According to rSCAN, Pt₂MnMg (Pmmm, no. 47) (external pressure of 1.5 GPa) has a magnetization M of 0.00 μB per atom.
At the PBEsol+U level, Ba2SrMn2O8 (R-3m) shows a magnetization M of 0.31 μB per atom.
At the PBEsol level, CdCoRhSc (Imm2, no. 44) shows a magnetization M of 0.07 μB per atom.
At the r²SCAN+SOC level, Co₃Ni (Pm3̄m, no. 221) shows a magnetization M of 1.54 μB per atom.
At the LDA+SOC level, TiCu2Al2 (I4/mmm) shows a magnetization M of 0.00 μB per atom.
According to LDA, FeGe₂ (I4/mcm, no. 140) (uniaxially strained by -2.4% along [001], zero transverse strain) has a magnetization M of 0.35 μB per atom.
According to optB86b-vdW, MnNaCl₃ (R3̄, no. 148) (-1.5% isotropic strain within the (112̄0) plane) has a magnetization M of 1.00 μB per atom.
According to LDA, V5Cr (P4/mmm) (on the lattice of Ta5Cr) (remark: doubtful) has a magnetization M of 0.25 μB per atom.
According to vdW-DF-C09, Mo₂CrNa₃O₆ (C2/m, no. 12) (remark: not the ground state) has a magnetization M of 0.25 μB per atom.
At the r²SCAN level, BaCe2Se3 (P-3m1) shows a magnetization M of 0.45 μB per atom.
At the WC level, L12 Fe₃Ge shows a magnetization M of 1.61 μB per atom. As measured, Fe3Ge (Pm-3m) has a saturation moment per atom of 1.65 μB (cubic L1_2 (ε1), 0 K).
At the r²SCAN level, AlCoPt₂ (P4/mmm, no. 123) shows a magnetization M of 0.52 μB per atom.
According to HISS, AlFeLa₂O₆ (I4/m, no. 87) (+1.5% isotropic strain within the (001) plane) (remark: not the ground state) has a magnetization M of 0.50 μB per atom.
According to WC, L12 Pt₃Mn (Pm3̄m, no. 221) has a magnetization M of 1.06 μB per atom. As measured, Pt3Mn (Pm-3m) has a net moment of 1.01 μB/atom (give or take 0.08, on a bulk sample).
At the r²SCAN level, NiAu₂Sr₂O₂Se₂ (I4/mmm, no. 139) shows a magnetization M of 0.18 μB per atom.
According to PBE0-1/3, Ba2HoSbO6 (Fm-3m) (remark: not the ground state) has a magnetization M of 0.40 μB per atom.
According to MS-B86bl, OsFrF₆ (R3̄m, no. 166) has a magnetization M of 0.38 μB per atom.
According to r²SCAN, CdAu₂Ce (Fm3̄m, no. 225) has a magnetization M of 0.29 μB per atom.
At the LDA level, Pt₂TiSe₄Te₂ (P3̄m1, no. 164) (uniaxial [112̄0] strain of -2%) shows a magnetization M of 0.00 μB per atom.
According to WC, ScZrCoZn (P4mm) has a magnetization M of 0.14 μB per atom.
At the PBEsol+SOC level, Cu2Sb-type AlMnGe (P4/nmm, no. 129) (uniaxial [001] strain of +2%) shows a magnetization M of 0.72 μB per atom. Measurements on unstrained AlMnGe (Cu2Sb type, P4/nmm) find a saturation moment per atom of 0.567 μB (spontaneous moment).
According to r²SCAN, Na3MnH6 (R-3) (-3.6% biaxial strain in the (11-20) plane) has a magnetization M of 0.20 μB per atom.
At the PBEsol+SOC level, Pt₈CuCo (Cmmm, no. 65) shows a magnetization M of 0.28 μB per atom.
According to PBEsol, FeMn₂Si (F4̄3m, no. 216) (remark: not the ground state; doubtful) has a magnetization M of 0.51 μB per atom.
According to LDA, NiCrBaAs₂ (I4̄m2, no. 119) (+1.2% isotropic strain within the (100) plane) has a magnetization M of 0.39 μB per atom.
According to mBEEF, Sn₃Co₆V₂Ti (Immm, no. 71) has a magnetization M of 0.67 μB per atom.
At the HSE06 level, V3Ga (Pm-3n) (on the lattice of Nb3Ga) shows a magnetization M of 1.02 μB per atom.
According to PBEsol+SOC, TiFeCoSi (F-43m) (on the lattice of CrFeCoSi) has a magnetization M of 0.25 μB per atom. Experiment gives unstrained TiFeCoSi (F-43m) a saturation moment per atom of 0.3108 μB (magnetometry).
According to MVS, Ag₃Ni₅ (Cmmm, no. 65) has a magnetization M of 0.39 μB per atom.
At the r²SCAN+SOC level, MnAgZnIn (P4mm) shows a magnetization M of 0.89 μB per atom.
At the PBEsol level, VMg₄O₅ (I4/m, no. 87) (remark: not the ground state) shows a magnetization M of 0.30 μB per atom.
According to TASK, CuC2N2Se2 (P-1) has a magnetization M of 0.14 μB per atom.